Calculated properties

AlB2-type tantalum diboride (P6/mmm, No. 191), uniaxial [11-20] strain of +1.2%
functional: PET-MAD-S 1.6 (machine-learned potential)
average volume per atom: 9.2 Å³/atom
observed: unstrained TaB2 (P6/mmm): volume = 8.98 Å³/atom (diffraction)

Pb2FeTaO6 (P4/mmm)
functional: MACE-MPA-0 (machine-learned potential)
remark: not the ground state; without LO-TO splitting
highest Γ-point phonon frequency: 671 cm⁻¹

HfNb3Pt8 (Immm)
functional: LAK
remark: doubtful: it includes the strain energy of another functional's geometry
E_form: -0.86 eV atom⁻¹

Sn5Si4C3 (Pm, No. 6)
functional: PET-OMat-S (machine-learned potential)
Voigt–Reuss–Hill shear modulus: 39.56 GPa
aggregate Young's modulus Y (VRH): 99.53 GPa
Hill-averaged Poisson ratio: 0.258
polycrystalline longitudinal elastic wave velocity v_l: 4.937 km s⁻¹
speed of sound (shear waves, polycrystal): 2.820 km s⁻¹
Θ_D (elastic): 340.1 K

Fe3ZnS4 (P-43m, No. 215)
functional: WC
remark: not the ground state; doubtful
average volume per atom: 15.0 Å³/atom

ZnMgS2 (P3m1, No. 156)
functional: evGW0@r2SCAN
computed E_gap: 4.42 eV

Y3Al (Pm-3m)
functional: PET-OMat-S (machine-learned potential)
average volume per atom: 27.3 Å³/atom

Ta7Co (I4/mmm)
functional: r²SCAN
volumetric mass density: 16.06 g cm⁻³
mean distance to the closest neighbouring atom: 2.789 Å
a: 4.567 Å
unit-cell edge length c: 13.15 Å
mean bond length between the Co site and its 8 nearest neighbours: 2.779 Å

elemental fluorine (F) (I4/m, No. 87)
functional: PET-MAD-S 1.6+D3(BJ) (machine-learned potential)
average volume per atom: 15.3 Å³/atom

Pb5Cd2Se2Te5 (R3m)
functional: GGA-PBEsol
remark: doubtful: the gap is so narrow that the bands may be inverted
hole effective mass (harmonic mean over directions): 0.307 m0

Cu3YLa2O6 (C2/m, No. 12), +1.5% (001) biaxial strain
functional: GGA-PBEsol
E_strained − E_unstrained: 2.357 meV per atom
mean in-plane normal stress in the tension-positive convention: 1.609 GPa

NbCoMnSi2 (I-4m2, No. 119), in the MnCoZrSi2 lattice
functional: HSE12s
magnetic moment per atom: 1.02 μ_B/atom